When In₆BSb₇ (space group R3, No. 146) is calculated with DFT-r2SCAN, the formation enthalpy is -0.10 eV per atom.

When Ti₄AlGa (space group Cmmm, No. 65) (in the V₄AlGa lattice) is calculated with DFT (LDA), the DOS within ~0.2 eV of EF is 1.021 states/eV per atom.

We ran DFT-r2SCAN on La₂NiPdZn (space group Imm2, No. 44) and found that its formation enthalpy is -0.52 eV per atom.

When NaLaAg₂Cl₆ (space group R3, No. 146) (at 6 GPa) is calculated with DFT-r2SCAN, the mean atomic volume is 22.9 A^3/atom.

We ran DFT-PBEsol on Sc₃Hf₂TaCo₆ (space group Cmmm, No. 65) (in the Sc₃Hf₂TaIr₆ lattice) and found that its DOS within ~0.4 eV of EF is 0.934 states/eV per atom, its degree of spin polarisation around EF is 1.73 %, its isotropic shear modulus μ (Hill approximation) is 37.26 GPa, its Hill Young's modulus EH is 97.22 GPa, its largest on-site spin moment is 0.247 μ_B and its Hill-averaged Poisson ratio is 0.305.

We ran LAK on CaSiN2 (space group I-42d) and found that its mean atomic volume is 12.1 A^3/atom. When CaSiN2 (Pbca) is measured, the volume is 12.11 Å³/atom (150 K, diffraction).

We ran DFT-HSE06 on RbKC₂O₂ (space group Cmcm, No. 63) (+3% strain applied along the [010] axis) and found that its longest O bond length in the first coordination shell is 1.303 Å and its mean strain normal to the load axis is -0.388 %.

We ran DFT-HSE06 on AlVO₄ (space group I4₁/amd, No. 141) (in the ScVO₄ lattice) and found that its strong-absorption onset (α = 10 μm⁻¹) is 4.535 eV, its spectral reflectance at 589 nm is 13.31 %, its refractive index n (λ = 589 nm) is 2.149, its extinction coefficient k at 589 nm is 0.000, its refractive index n (λ = 193 nm) is 2.358 and its extinction coefficient k at 193 nm is 0.882.

We ran DFT (LDA) on Ga₄N₂AsSb (space group P3m1, No. 156) and found that its formation enthalpy is -0.20 eV per atom.

When NiFe (space group P4₂/mmc, No. 131) (relaxed from P42/mmc) is calculated with DFT (LDA) (remark: doubtful: it includes the strain energy of another functional's geometry), the formation enthalpy is 0.03 eV per atom.

When Fe₄CoTl₅ (space group P4/mmm, No. 123) is calculated with SevenNet-l3i5 (machine-learned potential), the incompressibility is 120 GPa.

We ran r2SCAN+rVV10 on Sn₂GeSe₆ (space group P3̄m1, No. 164) and found that its CBM effective mass is 0.36 m0.